A two-dimensional crystal of ordered GeS₀.₅Se₀.₅ (P2₁/m) (layer count 2) was studied in DFT-PBE, where its calculated direct gap E_g,dir equals 1.188 eV. In the lab, bulk GeS0.5Se0.5 (alloy, Pnma) shows a smallest direct gap of 1.38 eV (polarised absorption and photoreflectance).